First-principles data

Calculations on Ti2AlRh in P4/mmm with DFT (PBEsol) yield an electronic DOS in a window of about ±0.2 eV centered on the Fermi energy of 1.079 states/eV per atom, a mean magnitude of the group velocity on the Fermi surface of 3.283 10⁵ m/s, a G_Hill of 33.49 GPa, a VRH-averaged elastic modulus E of 93.84 GPa, a stiffness matrix element C11 of 164.0 GPa and a stiffness matrix element C12 of 149.9 GPa. Calculations on Ba2TcH7 in Cm with vdW-DF3-opt2 yield a calculated band gap Eg of 1.42 eV. In experiments on unstrained LuVO4 (I41/amd), the highest zone-centre phonon is 901 cm⁻¹ (Raman). With DFT (r2SCAN), we obtain for zircon-type LuVO4 in I4_1/amd (uniaxial strain ε = -1.2% along [001]) (remark: without LO-TO splitting) an ω_max(Γ) of 927 cm-1. Calculations on GaNbO4 in C2/m (+1.5% biaxial strain in the (001) plane) with DFT (r2SCAN) (remark: without LO-TO splitting) yield an ω_max(Γ) of 917 cm-1. With PET-OMat-S (machine-learned potential), we obtain for In4SnSb in P4/mmm an atomic volume of 28.1 Å³ per atom. Calculations on orthorhombic perovskite KNbO3 ((010) plane strained biaxially by +0.8%) with DD-r²SCANH yield a calculated band gap Eg of 4.09 eV. Calculations on Sn4GeSeTe4 in R3m with hybrid DFT (HSE06) yield a calculated band gap Eg of 0.42 eV. Calculations on Ga2BiSbO8 in Cmmm with DFT (PBEsol) (remark: without LO-TO splitting) yield an ω_max(Γ) of 728 cm-1. Calculations on BiSc2AlN4 in Pmmm with SevenNet-0 (machine-learned potential) yield a G_Hill of 105.2 GPa, a VRH-averaged elastic modulus E of 271.6 GPa, a Poisson's ratio (Voigt–Reuss–Hill average) of 0.291, a longitudinal sound velocity vl (polycrystalline) of 7.343 km s⁻¹, a vt (polycrystal) of 3.990 km s⁻¹ and a Debye temperature (elastic) of 578.9 K. With DFT (PBEsol), we obtain for PdNi2 in Fmmm a net spin moment of 0.53 μ_B/atom. Calculations on NaFeO3 in R-3c with hybrid DFT (HSE06) (remark: not the ground state) yield a lowest optical-branch frequency at the BZ center (negative for an imaginary mode) of -425.9 cm-1. Calculations on TaP2 in P-1 with DFT-LDA yield an atomic volume of 15.3 Å³ per atom.